How well do first-principles methods describe C10H10Cl4I2N2O2U (C2/m)?

Volume
- calculated, r2SCAN+rVV10: 14.93 Å³/atom
- lab: 15.22 Å³/atom (293 K, diffraction)